Calculated properties

When Si2CGe (I-42d) (+1.5% biaxial strain in the (100) plane, other dimensions held) is calculated with GFN1-xTB (tight binding), the calculated band gap is 0.85 eV.
We ran PBE on CuAlCl4 (Cmmm) and found that its heat of formation is -1.12 eV/atom.
When InFeO3 (R3c) (spins alternating (0001) planes) is calculated with PBE+U, the total magnetic moment per atom is 0.00 μ_B/atom.
When ordered Sn0.25Ge0.25Si0.5O2 (Pm) is calculated with GW (G0W0 from PBE), the calculated band gap is 4.16 eV.
When GeSnO2 (P4/nmm) is calculated with rev-vdW-DF2, the average volume per atom is 16.1 Å³/atom.
Experiment gives MgSe (F-43m) a band gap of 4.0 eV (zincblende). When zinc-blende MgSe (F-43m) is calculated with PBE0, the calculated direct gap Eg,dir is 4.311 eV.
When K4Sb3Br3 (Cm) is calculated with PBE, the heat of formation is -1.06 eV/atom.
We ran TPSS on Ta2NbSi6 (C222) and found that its average DOS within approximately ±0.2 eV of the Fermi level is 0.358 states/eV per atom.
In the lab, MgV2O6 (monoclinic brannerite-type, C2/m) at ambient pressure shows a highest zone-centre phonon of 922 cm⁻¹ (powder, 300 K, Raman). When magnesium metavanadate (C2/m) (at 2 GPa) is calculated with PBEsol (remark: without LO-TO splitting), the top zone-centre optical mode is 925 cm⁻¹.
We ran LDA on ordered Zr1.5Ti1.5InC (P-4m2) and found that its average DOS within approximately ±0.2 eV of the Fermi level is 0.632 states/eV per atom.
As measured, Ni2Si (P63/mmc) has a volume of 10.22 Å³/atom (diffraction). When theta-Ni2Si (P63/mmc) is calculated with PBEsol, the average volume per atom is 10.6 Å³/atom.
When ordered Ga0.5Al0.5As (Cm) (-1.6% uniaxial strain along [100]) is calculated with MACE-MPA-0+D3(BJ) (machine-learned potential), the energy relative to the unstrained structure is 2.157 meV/atom and the uniaxial stress σ (positive in tension) is -1.883 GPa.
When ordered In0.4Al0.6N (R-3m) (-1.2% biaxial strain in the (0001) plane) is calculated with LDA, the electron effective mass m* is 0.34 m_0.
We ran MEAM (force field) on CoPd (C2/m) (-1% biaxial strain in the (100) plane) and found that its average volume per atom is 12.8 Å³/atom.
When PbCd4S5 (C2/m) is calculated with r²SCAN, the ρ is 6.330 g/cm3, the nearest-neighbor distance averaged over all atoms is 2.712 Å, the lattice constant a is 13.02 Å, the lattice parameter b is 3.930 Å, the c-axis length is 9.641 Å and the lattice angle β of the conventional cell is 119.7 deg.
We ran r²SCAN on ZnCdHgSe3 (P3m1) and found that its single-crystal elastic constant C13 is 38.50 GPa, its single-crystal elastic constant C33 is 96.42 GPa, its single-crystal elastic constant C44 is 15.11 GPa, its νH is 0.354, its longitudinal sound speed in the polycrystalline material is 3.498 km s⁻¹ and its transverse elastic wave velocity in the polycrystal is 1.663 km s⁻¹.
When a freestanding sheet of germanium monosulfide (+2.4% uniaxial strain in its plane, at right angles to a shortest lattice vector) is calculated with PET-OMAD-S (machine-learned potential) (remark: without LO-TO splitting), the top zone-centre optical mode is 333 cm⁻¹.
When Zn2SbBr (P3m1) is calculated with LDA, the heat of formation is -0.24 eV/atom.
We ran HSE06@PBE on SnGeS2 (P21/m) (on the lattice of SnGeSe2) and found that its calculated band gap is 1.86 eV.
We ran PBE on Mn3Co3Pt2 (P-4m2) (+0.5% uniaxial strain along [001]) and found that its average volume per atom is 13.0 Å³/atom.
We ran optB88-vdW on RuCoNiSi6 (P3m1) (remark: doubtful: it includes the strain energy of another functional's geometry) and found that its heat of formation is -0.27 eV/atom.
We ran LDA on CrSe2 (P-3m1) (+1.5% biaxial strain in the (0001) plane, other dimensions held) and found that its average DOS within approximately ±0.2 eV of the Fermi level is 0.651 states/eV per atom, its mean Fermi velocity ⟨vF⟩ is 3.264 10⁵ m/s, its spin polarization near EF is 74.91 %, its largest local magnetic moment (spin contribution) is 2.323 μ_B, its energy relative to the unstrained structure is 4.194 meV/atom and its average of the two in-plane principal stresses (tension taken as positive) is 2.319 GPa.
We ran PET-OMAD-S (machine-learned potential) on In3Ga2AlSb6 (C222) and found that its shear modulus (VRH average) is 23.21 GPa, its polycrystalline Young's modulus (Hill) is 59.12 GPa, its νH is 0.273, its Vickers hardness (empirical model) is 3.505 GPa, its longitudinal sound speed in the polycrystalline material is 3.699 km s⁻¹ and its transverse elastic wave velocity in the polycrystal is 2.066 km s⁻¹.
When B3NP2 (Imm2) is calculated with GLLB-SC, the electron effective mass m* is 0.36 m_0.
We ran PBEsol on RuV2NbO8 (Cm) (+2.25% uniaxial strain along [001], other dimensions held) and found that its nearest-neighbor distance averaged over all atoms is 1.840 Å, its distance from niobium to the closest atom in its first coordination shell is 1.797 Å and its maximum first-shell bond length around niobium is 2.266 Å.
When titanium orthosilicate (Pmn2_1) is calculated with PBEsol, the average volume per atom is 9.1 Å³/atom.
When alpha-nickel monosulfide is calculated with LDA, the average DOS within approximately ±0.2 eV of the Fermi level is 0.645 states/eV per atom and the mean Fermi velocity ⟨vF⟩ is 3.605 10⁵ m/s.
We ran PBE on GaAlO3 (R-3) (remark: doubtful: it includes the strain energy of another functional's geometry) and found that its heat of formation is -2.36 eV/atom.
When WTi4C5 (R-3m) (+1% biaxial strain in the (10-10) plane) is calculated with PBE, the lattice constant a is 3.061 Å, the c-axis length is 38.09 Å, the ρ is 6.965 g/cm3, the nearest-neighbor distance averaged over all atoms is 2.164 Å, the distance from tungsten to the closest atom in its first coordination shell is 2.175 Å and the maximum first-shell bond length around tungsten is 2.186 Å.
When In2GeSiO7 (Cm) is calculated with PBEsol (remark: doubtful), the hole effective mass mh* harmonically averaged over directions is 2.316 m_0.
When GeO2 (P42/mnm) is measured, the formation enthalpy is -580.1 kJ/mol (298.15 K). When rutile germania (P4_2/mnm) is calculated with revTPSS (remark: doubtful: it includes the strain energy of another functional's geometry), the heat of formation is -1.74 eV/atom.
When ScGaInAlO6 (Cm) is calculated with PBEsol, the electron effective mass m* is 0.33 m_0.